First-principles data

Experimentally, PbSb2S4 (zinkenite, F5_6 orthorhombic, Pnma) has a band gap of 1.38 eV (77 K, photoconductivity spectra). With hybrid DFT (HSE06), we obtain for PbSb2S4 in No. 166 a theoretical minimum vertical band gap of 0.966 eV and a harmonic average of the effective mass of holes over crystal directions of 0.817 m_0.

Calculations on Hf2Zr2C2SeS in No. 156 (P3m1 configuration, 5% heteroatomic pairs) with PET-OMat-S (machine-learned potential) yield a mean atomic volume of 16 Å³/atom.

Calculations on NiIn2O4 spinel (magnetic moments reversed on every other (001) plane) with MVS yield a net magnetization of 0.0 μB/atom.

Calculations on Ge2Bi2S5 in No. 8 with hybrid DFT (HSE06) yield an E_f of -0.2 eV atom⁻¹.

Calculations on CuAu2In2 in No. 164 with WC yield a mean density of states in a window of roughly ±0.2 eV centred on E_F of 0.238 states/eV per atom.

With BEEF-vdW, we obtain for SrWF6 in No. 225 (input cell with Fm-3m symmetry) an E_f of -3.0 eV atom⁻¹.

Calculations on Ge3AsO4F3 in No. 1 with DFT-PBEsol yield an E_f of -1.6 eV atom⁻¹.

In experiments on ZnSiO3 (C2/c), the volume is 11.05 Å³/atom (diffraction). Calculations on zinc metasilicate in No. 51 with r2SCAN+rVV10 yield a mean atomic volume of 11 Å³/atom.